Calculations on RbCs2Cu3P2 [R-3m] with PBEsol yield a mean electronic dielectric constant ε∞ of 7.058 and a static refractive index n(0) averaged over directions of 2.657.
Calculations on GdRuPd [Imma] with PBEsol yield a total magnetic moment per atom of 2.34 μB per atom.
Calculations on ordered AgZn0.5Cd0.5In0.5Ga0.5 [Pm] (1 + 1 superlattice) with r²SCAN yield an average DOS within approximately ±0.4 eV of the Fermi level of 0.293 states/eV per atom.
With rMS-RPBEl, we obtain for Sc2AgMg [Cmcm] (remark: doubtful: it includes the strain energy of another functional's geometry) a ΔEf of -0.19 eV/atom.
Calculations on Zr2Ta2FeCo [P422] (2 + 2 superlattice) with MACE-MPA-0 (machine-learned potential) yield a ΔEf of -0.16 eV/atom.
With PBEsol, we obtain for FeNi4Pt [Amm2] an average volume per atom of 11.4 Å³/atom.
Calculations on LuIrAl2 [Cmcm] with PBEsol yield a ΔEf of -0.83 eV/atom.
Experimentally, Rb2Pt3S4 (Fmmm) has a = 6.39, b = 10.84, c = 13.3 Å (diffraction, on the paper's own axes). With r²SCAN, we obtain for Rb2Pt3S4 [Fmmm] a unit-cell edge length a of 6.409 Å, a b lattice parameter of 10.92 Å, a lattice parameter c of 13.06 Å, a theoretical density of 6.425 g/cm3, an average distance from each atom to its closest neighbor of 2.626 Å and a mean interatomic distance between sulfur and its 3 nearest neighbouring atoms of 2.359 Å.